Calculated properties

Formula  Space group  Case  experimental value  Theory  Remark  Top optical phonon [cm⁻¹]
ScTaO₄  P2₁  -  -  SevenNet-0+D3(BJ) (machine-learned potential)  without LO-TO splitting  802
Pb2ZrTiO6  P4/mmm  -  -  DFT-PBE  without LO-TO splitting  763
rocksalt AlN  -  -  AlN (F-43m): highest zone-centre phonon 646 cm⁻¹ (film, infrared spectroscopic ellipsometry)  DFT-PBEsol  without LO-TO splitting  476
ZrS₂  -  free-standing 2D crystal  -  DFT-PBEsol  without LO-TO splitting  342
Mg2SiO4  Fd-3m  -  highest zone-centre phonon 837 cm⁻¹ (spinel, powder, micro-Raman)  rigid-ion Morse (force field)  without LO-TO splitting  881
ScInGa₂O₆  R3  -  -  MACE-MPA-0 (machine-learned potential)  without LO-TO splitting  626
LiBiO₂  R3̄m  -  -  MACE-MPA-0 (machine-learned potential)  without LO-TO splitting  386
Ru₄Co  P3̄m1  -  -  PET-OMat-S (machine-learned potential)  without LO-TO splitting  262
Sc₂InN₃  P3̄m1  (101̄0) biaxial strain, ε = +2%  -  DFT-PBEsol  without LO-TO splitting  611
NaLi₂Bi₃S₆  C2/m  -  -  DFT-r2SCAN  without LO-TO splitting  263
LiInTe₂  I4/mcm  -  -  DFT-PBE  without LO-TO splitting  185
Cs₂WTlF₆  Fm3̄m  -  -  PET-MAD-S 1.6 (machine-learned potential)  without LO-TO splitting  498
ZrN  Fm-3m  on the lattice of TiN  -  SevenNet-l3i5 (machine-learned potential)  without LO-TO splitting  696
Nb₆TlIn  Pm3̄  -  -  PET-OMat-S (machine-learned potential)  without LO-TO splitting  184
Au₂CuSn  Pmm2  -  -  MACE-MPA-0 (machine-learned potential)  without LO-TO splitting  152
B2 AuZn  Pm3̄m  sheared by +4.5% between the [001] and [110] axes  -  DFT-r2SCAN  without LO-TO splitting  157
NiSi₂  Fm3̄m  biaxially strained by +2.4% in the (001) plane, cell otherwise fixed  -  DFT-PBE  without LO-TO splitting  300
In₃GaSe₂S₂  P3m1  -  -  PBE+D3(BJ)  without LO-TO splitting  295
CaHfAs₂  R3̄m  -  -  MACE-MPA-0 (machine-learned potential)  without LO-TO splitting  207
WGe₂  I4/mmm  (100) biaxial strain, ε = +1%  -  DFT-PBE  without LO-TO splitting  252
TaTiN₂  Imm2  -  -  optB88-vdW  without LO-TO splitting  595
BaLaZn₂Ge₂  P6̄m2  -  -  MACE-MPA-0 (machine-learned potential)  without LO-TO splitting  184
ordered Zr₀.₅Ti₀.₅N  P4/mmm  -  -  optB88-vdW  without LO-TO splitting  560
Nb₃CrC₂N₂  Cm  -  -  PET-OMat-S (machine-learned potential)  without LO-TO splitting  670
TiMo  Cmmm  sheared by +3.38% between the [100] and [010] axes  -  EAM (force field)  doubtful: it relaxed to a cell whose proportions differ from the given one's by over 8%; without LO-TO splitting  294
WTi₂V₂C₅  R3m  -  -  PET-MAD-S 1.6 (machine-learned potential)  without LO-TO splitting  709
YSc₂In₃N₆  C2  -  -  PET-OMat-S (machine-learned potential)  without LO-TO splitting  573
BaCaNb₂O₆  P4/mmm  -  -  CHGNet 0.3.0 (machine-learned potential)  without LO-TO splitting  429
wurtzite GaAs  -  -  GaAs (P63mc): highest zone-centre phonon 267 cm⁻¹ (nanostructure, Raman scattering at room temperature)  DFT-r2SCAN  without LO-TO splitting  265
Sc₂Al₂C₂Si  R3m  -  -  SevenNet-0 (machine-learned potential)  without LO-TO splitting  680
PdGa2  I4/mcm  -  -  DFT-PBE  without LO-TO splitting  233
ordered Cd₀.₂₅Zn₀.₇₅S  P3m1  -  -  MACE-MPA-0 (machine-learned potential)  without LO-TO splitting  318